Calculations on Mg₈Cu₂AlZn in P422, No. 89 (uniaxial strain ∥ [001]: +1%) with HSE yield an atomic volume of 19.5 Å^3/atom.
With GGA-PBEsol, we obtain for W₃Si₂ in P4/mbm, No. 127 an atomic volume of 14.2 Å^3/atom.
With vdW-DF-cx, we obtain for body-centered cubic Mo (under biaxial strain of -1.6% in the (110) plane) an atomic volume of 15.1 Å^3/atom. As measured, unstrained Mo (Im-3m) has a volume of 15.57 Å³/atom (diffraction).
With GGA-PBEsol, we obtain for Ge3Si in P-4m2 (at 4 GPa) an atomic volume of 21.2 Å^3/atom.
With PET-OMat-S (machine-learned potential), we obtain for LiTlSSe in Cc, No. 9 an atomic volume of 26.2 Å^3/atom.
With r²SCAN, we obtain for AuBe in P2₁3, No. 198 an atomic volume of 12.9 Å^3/atom. Experiment gives it a volume of 12.71 Å³/atom (diffraction).
Calculations on NbCoIrSi₂ in I4̄m2, No. 119 with TM yield an atomic volume of 13.7 Å^3/atom.
Calculations on cubic Ca₂Sn in Fm3̄m, No. 225 (uniaxial strain ∥ [001]: +2%) with r²SCAN yield an atomic volume of 36.4 Å^3/atom.